DFT results

Task: estimate the r2SCAN result for BaIrO3 (space group Pnma).
Answer: V/N 15 A^3/atom
As measured, BaIrO3 (Pm-3m) has a volume of 13.79 Å³/atom (diffraction).

Q: What does r2SCAN+rVV10 give for the lead cadmium telluride Pb$_{4}$CdTe$_{5}$ (space group I4/m, #87)?
A: The V/N is 33 A^3/atom.

Task: estimate the r2SCAN+rVV10 result for the calcium magnesium molybdenum sulfide CaMgMo$_{6}$S$_{8}$ (space group P1, #1).
Answer: V/N 19 A^3/atom

Task: estimate the PBEsol result for HgRhO2 (space group R-3m).
Answer: V/N 14 A^3/atom

Q: What does r2SCAN give for the calcium yttrium oxide CaY$_{2}$O$_{4}$ (space group Pnma, #62)?
A: The V/N is 14 A^3/atom.

Task: estimate the r2SCAN result for the Ru-Ir compound Ru$_{3}$Ir (space group R$\bar{3}$m, #166).
Answer: V/N 14 A^3/atom

Q: What does r2SCAN give for the lithium yttrium aluminum selenide LiY$_{6}$Al$_{3}$Se$_{14}$ (space group P3, #143)?
A: The V/N is 24 A^3/atom.

Task: estimate the r2SCANh result for AgAl$_{6}$GaIn$_{8}$O$_{24}$ (space group Amm2, #38).
Answer: V/N 11 A^3/atom

Q: What does HSEsol give for HgSc2HfS6 (space group C2/m)?
A: The V/N is 24 A^3/atom.

Q: What does r2SCAN+U give for As$_{16}$Ba$_{7}$Fe$_{8}$O$_{44}$Zn (space group Pm, #6)?
A: The V/N is 16 A^3/atom.

Task: estimate the r2SCAN result for C$_{15}$CuN$_{20}$Ti$_{40}$ (space group P$\bar{1}$, #2) (no spin).
Answer: V/N 10 A^3/atom

Q: What does HSE06+D3 give for F$_{48}$IN$_{8}$O$_{16}$P$_{7}$ (space group Pm, #6) (no spin)?
A: The V/N is 13 A^3/atom.